DFT results

[PBE+SOC] CdCl2 (R-3m), sheet, 3 layers: calculated bandgap energy = 3.64 eV [experiment: bulk CdCl2 (R-3m): band gap = 6.4 eV (single crystal, near-normal-incidence reflectance)]
[HSE06@PBE] 3C-gallium monophosphide, (110) facet, t_film = 9.7 Å: electron affinity (EA) = 4.09 eV [experiment: electron affinity = 3.74 eV ((110) face, photoemission ionisation energy less the band gap)]